Calculations on Tl2CuNbS4 [Fddd] with r2SCAN meta-GGA yield a mean atomic volume of 26 Å3/atom.
With r2SCAN meta-GGA, we obtain for Cd15Be8AuO24 [P1] a mean atomic volume of 12 Å3/atom.
Calculations on Ba$_{2}$O$_{4}$Sn [#123] with r2SCAN meta-GGA yield a mean atomic volume of 16 Å3/atom. Experimentally, Ba2O4Sn (I4/mmm) has a volume of 16.17 Å³/atom (diffraction).
Calculations on GeN$_{3}$NaSi [#8] with HSE06+D3 yield a mean atomic volume of 11 Å3/atom.
With r2SCAN meta-GGA, we obtain for AlGeMo [#22] a mean atomic volume of 15 Å3/atom.
Calculations on CIn$_{2}$Sc$_{4}$ [#139] with r2SCAN meta-GGA yield a mean atomic volume of 21 Å3/atom.
Calculations on Ag$_{26}$F$_{27}$Li [#225] with r2SCAN meta-GGA yield a mean atomic volume of 15 Å3/atom.
Calculations on Ba$_{4}$O$_{9}$Sb$_{2}$ [#176] with r2SCAN meta-GGA yield a mean atomic volume of 18 Å3/atom.
Calculations on Rb3V5O14 [P31m] with r²SCANh yield a mean atomic volume of 16 Å3/atom. Experiment gives it a volume of 15.76 Å³/atom (296 K, diffraction).
Calculations on AsNb$_{7}$O$_{32}$Si$_{8}$ [#42] with r2SCAN meta-GGA yield a mean atomic volume of 11 Å3/atom.
Calculations on BaO$_{6}$Ta$_{2}$ [#55] with r2SCAN meta-GGA yield a mean atomic volume of 14 Å3/atom.
With r²SCAN+rVV10, we obtain for Hf$_{2}$InNb [#63] a mean atomic volume of 20 Å3/atom.